Calculated properties

## Ga2TeSe (No. 2)
B3LYP results
calculated widest band gap in the vicinity of the Fermi level: 1.287 eV
calculated energy gap between occupied and unoccupied states: 1.287 eV
experiment: GaTe0.5Se0.5 (alloy, monoclinic, C2/m): band gap 1.8 eV (nanostructure, photoluminescence)

## Zn5SeTe4 (No. 119), (100) facet, 4.2 Å film
HSE06 results
valence band maximum below the vacuum level: 5.91 eV

## Mg3Y3CuZn2 (No. 189)
PBEsol results
lowest zone-center optical phonon frequency (negative if imaginary): 94.34 cm⁻¹

## RhCo4 (No. 166), (10-11) facet, 6.6 Å film
PBEsol results
specific surface energy: 2.75 J/m2

## MgSc2Zn (Fm-3m), Li substituting for Zn, 1 in 8
vdW-DF results
N(E) within ~0.4 eV of EF: 1.029 states/eV per atom

## Ca4Nb4SnGe3 (Amm2)
PBEsol results
N(E) within ~0.4 eV of EF: 0.597 states/eV per atom
maximum phonon frequency at Γ (simulation cell): 251.7 cm⁻¹
mixing energy relative to CaNbGe and CaNbSn in the I4/mmm structure: 10.94 meV atom⁻¹

## Pt2Te (No. 194), (0001) facet, 13.0 Å film
PBEsol results
specific surface energy: 2.10 J/m2

## Be6NiZn (R-3m)
TM results
N(E) within ~0.4 eV of EF: 0.203 states/eV per atom